DFT results

We ran LDA on a sheet of MoSeTe (space group P-3m1) (4 layers) and found that its EA is 4.0 eV. When orthorhombic PdSe2 (space group Pbca, orthorhombic) is calculated with r2SCAN, the average DOS within approximately ±0.4 eV of the Fermi level is 0.549 states/eV per atom. When hexagonal ordered Hf0.5Zr0.5N (space group P-6m2, hexagonal) is calculated with PBE, the average DOS within approximately ±0.4 eV of the Fermi level is 0.258 states/eV per atom. We ran PBE on rhombohedral AgAl (space group R-3m, rhombohedral) and found that its average volume per atom is 17 A^3/atom. In the lab, it shows a volume of 17.18 Å³/atom (diffraction). When tetragonal BaAl4(100) (space group I4/mmm, tetragonal) (thickness t = 6.8 Å) is calculated with PBEsol, the mean distance to the closest neighbouring atom is 2.851 angstrom, the film thickness t from the outermost nuclear positions is 4.808 angstrom and the minimum nearest-neighbour distance is 2.665 angstrom. When monoclinic In3Ga2Al3PN7 (space group Cm, monoclinic) is calculated with PET-OMat-S (machine-learned potential), the Hill-averaged shear modulus GH is 64.64 GPa, the Young's modulus (Voigt–Reuss–Hill average) is 166.4 GPa, the highest phonon frequency at q = 0 for the cell used in the calculation is 725.5 cm^-1, the formation energy referenced to the Cm phases of In3Ga2Al3P8 and In3Ga2Al3N8 is 72.36 meV per atom, the isotropic Poisson ratio (VRH) is 0.287 and the calculated Vickers hardness (empirical relation) is 9.760 GPa. When a neutral Pt-on-Al antisite in Mo6PtAl (space group Pm-3) (32-atom cell, from the pure elements) is calculated with PET-OMat-S (machine-learned potential), the E_f is 0.9 eV. We ran PBE on tetragonal ordered BeSe0.5S0.5 (space group P-4m2, tetragonal) and found that its computed bandgap energy is 2.5 eV.